Simulation summary

tetradymite-type Bi2Te2Se (R-3m) | AMSET without the carriers' screening of phonons (r2SCAN's bands fitted to HSE06's, with spin-orbit coupling) | Seebeck coefficient calculated with AMSET at 900 K and an electron concentration of 10¹⁹ cm⁻³: -133 μV K⁻¹ | polar optical phonon scattering rate of electrons in the pure crystal at 900 K: 115.9 per ps
cubic Sc₂PdAl (Fm-3m, #225) | DFT-r2SCAN | degree of current spin polarization (negative when minority-spin dominated): 0.00 % | lowest plasma frequency ω_p along any direction: 5.01 eV | intraband plasma frequency maximised over crystal directions: 5.01 eV | ρλ product: 11.3 10⁻¹⁶ Ω m² | ρλ along the best axis: 11.3 10⁻¹⁶ Ω m² | ρλ along the worst axis: 11.3 10⁻¹⁶ Ω m²
CsTh3Te6 (P-31m) | r2SCAN+rVV10 | theoretical density: 5.43 g cm⁻³ | ΔE vs. competing phases: 100 meV per atom | cohesion energy: 4.81 eV/atom | total density of states (TDOS) at E_F: 0.69 per eV per atom
monoclinic KMn₃O₆ (C2/c, #15) | r2SCAN+U (remark: without scattering by spins) | a-axis lattice thermal conductivity κ_lat at 300 K (r2SCAN+U, phonon BTE): 2.00 W m⁻¹ K⁻¹ | lattice thermal conductivity along the b axis at 300 K (BTE, r2SCAN+U): 15.12 W m⁻¹ K⁻¹ | κ_ph ∥ c (300 K, BTE, r2SCAN with Hubbard U): 5.03 W m⁻¹ K⁻¹ | lattice thermal conductivity along the most conductive direction at 300 K (BTE, r2SCAN+U): 15.12 W m⁻¹ K⁻¹ | average κ_L at 300 K without isotope scattering (r2SCAN+U, phonon BTE): 7.15 W m⁻¹ K⁻¹
monoclinic LiSiS₂ (P2/c, #13) | r2SCAN+rVV10 | formation energy from the elements: -0.98 eV/atom
kusachiite (copper bismuthate) | r2SCAN+U | volume per atom: 15.1 Å³/atom; vs expt.: volume = 15.03 Å³/atom (290 K, diffraction)
orthorhombic Sc₄Bi₃Se (Cmmm, #65) | DFT-r2SCAN | magnetic moment per atom: 0.00 μB/atom
X1-lanthanum oxyorthosilicate | DFT-HSE06 | computed minimum direct band gap: 6.30 eV